Task: estimate the r2SCAN-L result for AuGeSb (#216) ([110] axis strained by +3%, remaining dimensions unchanged).
Answer: calculated electronic band gap 0.00 eV

Experiment gives BaZr0.5Sn0.5O3 (alloy, Pm-3m) a band gap of 4.2 eV (UV-vis diffuse reflectance at room temperature).
Task: estimate the HISS result for SnZrBa2O6 (#123).
Answer: calculated electronic band gap 6.12 eV

Task: estimate the PBEsol+DMFT result for SnNi3S4 (P-43m).
Answer: calculated electronic band gap 0.00 eV

Q: What does hybrid DFT (HSE06) give for Mn2BaF6 (#162) (remark: doubtful: two programs disagree under PBEsol)?
A: The calculated electronic band gap is 4.64 eV.

Q: What does evGW@r2SCAN give for Ge3Si3N8 (R3) (+3% uniaxial strain along [0001])?
A: The calculated electronic band gap is 5.13 eV.

Q: What does DFT (r2SCAN) give for CrHf8 (#139)?
A: The calculated electronic band gap is 0.00 eV.

Task: estimate the HISS result for Mo2LaSiGeC (#99).
Answer: calculated electronic band gap 0.00 eV

Task: estimate the hybrid DFT (HSE06) result for Sn2LaKO6 (#123).
Answer: calculated electronic band gap 3.15 eV

Q: What does DFT (r2SCAN) give for Bi3Sr4Li4Sb (#107) ([100] axis strained by +1.5%, remaining dimensions unchanged)?
A: The calculated electronic band gap is 1.07 eV.

Q: What does hybrid DFT (HSE06) give for Ga3PdAgRhY3 (#174) (uniaxially strained by +1.5% along [11-20])?
A: The calculated electronic band gap is 0.00 eV.

Task: estimate the DFT (PBEsol) result for Nb2CrTaC4 (#12).
Answer: calculated electronic band gap 0.00 eV

Task: estimate the DFT-LDA result for PbCaK2I6 (#225).
Answer: calculated electronic band gap 2.65 eV

Measurements on unstrained TiGe2 (Fddd) find a band gap of 0 eV (metallic, no gap).
Q: What does hybrid DFT (HSE06) give for C54 titanium digermanide ((010) plane strained biaxially by +0.5%)?
A: The calculated electronic band gap is 0.00 eV.

Task: estimate the hybrid DFT (HSE06) result for Sn3NiAg2La3 (#189).
Answer: calculated electronic band gap 0.00 eV

Task: estimate the hybrid DFT (HSE06) result for Cu2SiSe3 (#9) ((010) plane strained biaxially by -1.6%).
Answer: calculated electronic band gap 1.54 eV

Q: What does hybrid DFT (HSE06) give for BiCuAu2O4 (#1)?
A: The calculated electronic band gap is 0.97 eV.